GeAsSe, sheet by HSEsol -> E_vac − E_VBM 6.30 eV
TlGaTeS (space group R3m), sheet, 1 layer by r2SCAN+SOC (remark: doubtful) -> E_vac − E_VBM 4.48 eV
CoCu (space group P6_3/mmc) by PET-OMat-S (machine-learned potential) -> elastic constant C44 54.11 GPa, Poisson's ratio νH in the Hill approximation 0.324, polycrystalline longitudinal elastic wave velocity vl 5.390 km/s, isotropic aggregate VS 2.751 km/s, Debye temperature from elastic wave velocities 408.7 K
(10-10) SrAs surface (space group P-62m), 14.3 Å film by PET-OMat-S (machine-learned potential) -> surface energy 0.69 J m⁻²
(110) zinc-blende AlSb surface, 13.2 Å film by DFT-PBE -> calculated min. direct gap 1.288 eV; vs lab value: bulk AlSb (zincblende, F-43m): smallest direct gap = 2.39 eV (at zone centre, extrapolated to 0 K)
(100) TiVO4 surface (space group I-4m2), 5.6 Å film by MACE-MPA-0 (machine-learned potential) -> surface energy 0.63 J m⁻²
(001) TiO2 surface (space group Pnma), 13.5 Å film by WC -> calculated min. direct gap 2.730 eV; vs lab value: bulk TiO2 (anatase, I41/amd): smallest direct gap = 3.98 eV (experiment quoted from earlier work)
InGaO3 (space group P6_3/mmc), zinc substituting for gallium (ZnGa), 1 in 6 by DFT-PBE -> substitution energy E_sub 2.71 eV
CdZn3S4, (11-20) film, about 8 Å thick (on the ordered crystal's own axes), with O for the outermost S by HSE06@PBE -> calculated band gap 3.07 eV
W3Mo4 (space group C2/m) by PET-MAD-S 1.6 (machine-learned potential) -> average volume per atom 15.9 A^3/atom
B2 NiAl (space group Pm-3m), (110) surface, 10.2 Å film by optB86b-vdW -> vacuum work function 4.92 eV; vs lab value: work function = 4.81 eV (CsCl structure (B2), (110) face, photoemission low-energy cutoff)
(11-20) AgAuSSe surface (space group R3m), 4.0 Å film by PW91 -> vacuum work function 5.67 eV